Simulation summary

LaB6 (Pm-3m) by PBEsol => electronic DOS g(E_F) 0.132 states/eV per atom
tetragonal Ba3 O9 Ta1 Ti2 (P4/mmm), ε_[110] = +1.5%, uniaxial by PBE => average volume per atom 13.6 Å³/atom
MgHg3Ti2Se8 (C2) by PBE => crystallographic density D_x 5.560 g/cm^3, mean nearest-neighbour (NN) spacing 2.494 angstrom, unit-cell parameter a 8.319 angstrom, unit-cell parameter b 11.69 angstrom, c-axis length 8.314 angstrom, angle between the a and c axes of the conventional cell 90.03 degrees
Li2TaSbO6 (R3) by AM05 => average electron effective mass 0.72 m_0
cubic Ca2 O6 P1 Sb1 (Fm-3m), pressure: 4 GPa by PBE => unit-cell parameter a 7.800 angstrom, crystallographic density D_x 4.602 g/cm^3, mean nearest-neighbour (NN) spacing 1.976 angstrom, d_min(Sb–first shell) 2.179 angstrom, distance from Sb to its farthest first-shell neighbor 2.179 angstrom, relative change in volume ΔV/V_0 -2.425 %
hexagonal Mo1 N5 W4 (P-6m2) by LAK => average volume per atom 10.4 Å³/atom
cubic H1 Li1 (Fm-3m), ε_[111] = +2%, uniaxial by HSE06@PBE => computed bandgap energy 3.99 eV
TiNbN2 (P4/mmm), +1.6% uniaxial strain along [001] by PBEsol => computed bandgap energy 0.00 eV
rhombohedral Cd1 Cs2 O6 S2 (R-3m) by SevenNet-0+D3(BJ) (machine-learned potential) => formation enthalpy -1.65 eV atom⁻¹
K2ZnZrS4 (F-43m) by SevenNet-0 (machine-learned potential) (remark: without LO-TO splitting) => highest-frequency Γ mode without LO–TO splitting 457 cm^-1
reidite (ZrSiO4) (I41/a), +2% biaxial strain in the (100) plane by PBEsol (remark: doubtful) => average electron effective mass 3.39 m_0
trigonal Bi3 Ge1 Sb1 Te7 (P3m1) by rVV10 (remark: without LO-TO splitting) => highest-frequency Γ mode without LO–TO splitting 151 cm^-1
monoclinic Al4 Cu3 Ni1 Ti4 (Pm) by PBE => average volume per atom 14.6 Å³/atom
NaDyS2 (R-3m) by PBE => magnetic moment 1.25 Bohr magnetons per atom
InPb4Te5 (I4/mmm) by MACE-MPA-0 (machine-learned potential) => average volume per atom 34.7 Å³/atom
rhombohedral In1 Li1 O2 (R-3m), ε_[0001] = -1.5%, uniaxial by PBEsol => unit-cell parameter a 3.182 angstrom, c-axis length 14.73 angstrom, crystallographic density D_x 5.929 g/cm^3, mean nearest-neighbour (NN) spacing 2.201 angstrom, d_min(Li–first shell) 2.227 angstrom, distance from Li to its farthest first-shell neighbor 2.227 angstrom
B1 GeC by r2SCAN => average volume per atom 10.2 Å³/atom
2H-SiC, wurtzite-type initial configuration by SevenNet-l3i5+D3(BJ) (machine-learned potential) => polycrystalline shear modulus in the Voigt-Reuss-Hill approximation 122.7 GPa, polycrystalline Young's modulus (Hill) 311.1 GPa, second-order elastic constant C11 401.4 GPa, second-order elastic constant C12 161.8 GPa, second-order elastic constant C13 103.9 GPa, second-order elastic constant C33 469.3 GPa [observed: SiC (phase not stated): shear modulus = 168.3 GPa (298 K, sample density 3.128 g/cm3); SiC (α, P63mc): Young's modulus = 430 GPa (polycrystal, dynamic resonance)]
Li4TiO4 (Cmcm), -0.5% uniaxial strain along [001] by PBE+U (remark: doubtful) => hole effective mass (harmonic mean over directions) 2.634 m_0
monoclinic Ge2 S1 Te1 (Cm), -2.25% isotropic strain within the (100) plane by GW (G0W0@PBE) => computed direct gap E_g,dir 0.427 eV
Pb2HfTiO6 (P4mm) by PBEsol (remark: doubtful) => second-order elastic constant C33 132.3 GPa
BiPTe2 (P3m1) by PBE+D3(BJ) (remark: doubtful) => polycrystalline shear modulus in the Voigt-Reuss-Hill approximation 32.88 GPa, polycrystalline Young's modulus (Hill) 80.87 GPa, second-order elastic constant C11 96.68 GPa, second-order elastic constant C12 22.39 GPa, second-order elastic constant C13 35.29 GPa, second-order elastic constant C33 70.72 GPa
trigonal S1 Se1 Zn2 (P3m1), pressure: 1 GPa by PBEsol => unit-cell parameter a 3.863 angstrom, c-axis length 6.353 angstrom, crystallographic density D_x 4.891 g/cm^3, mean nearest-neighbour (NN) spacing 2.341 angstrom, d_min(Zn–first shell) 2.310 angstrom, distance from Zn to its farthest first-shell neighbor 2.434 angstrom
tetragonal Al1 Cu1 Ni1 Ti1 (P4mm), +2.4% biaxial strain parallel to (001), zero out-of-plane strain by PBE => mean nearest-neighbour (NN) spacing 2.583 angstrom, d_min(Al–first shell) 2.543 angstrom, distance from Al to its farthest first-shell neighbor 2.610 angstrom
As1 In1, ε_[111] = -1%, uniaxial by GFN1-xTB (tight binding) => average volume per atom 28.1 Å³/atom [observed: unstrained As1 In1 (F-43m): volume = 27.79 Å³/atom (diffraction)]
trigonal Mo3 Se5 Te3 W1 (P3m1) by r2SCAN (remark: doubtful: the gap is so narrow that the bands may be inverted) => hole effective mass (harmonic mean over directions) 1.221 m_0
rhombohedral Ge1 Si1 (R-3m) by r2SCAN+rVV10 => computed direct gap E_g,dir 0.694 eV
monoclinic N4 Nb3 Ta1 (Pm), ε_[010] = -1%, uniaxial by PBE (remark: doubtful: the cell may not be fully relaxed) => d_min(Ta–first shell) 2.096 angstrom, distance from Ta to its farthest first-shell neighbor 2.124 angstrom
AgGaTe2 (I-42d) by PBE => average volume per atom 31.6 Å³/atom [observed: volume = 29.51 Å³/atom (diffraction)]
trigonal Al2 As1 P1 (P3m1) by LDA => average electron effective mass 0.31 m_0
tetragonal As1 Ca2 K2 Sb1 (P4mm) by LDA => polycrystalline shear modulus in the Voigt-Reuss-Hill approximation 10.89 GPa, polycrystalline Young's modulus (Hill) 28.20 GPa, second-order elastic constant C11 45.91 GPa, second-order elastic constant C12 3.93 GPa, second-order elastic constant C13 17.03 GPa
Pt by PBEsol => average volume per atom 15.1 Å³/atom [observed: volume = 15.09 Å³/atom (diffraction)]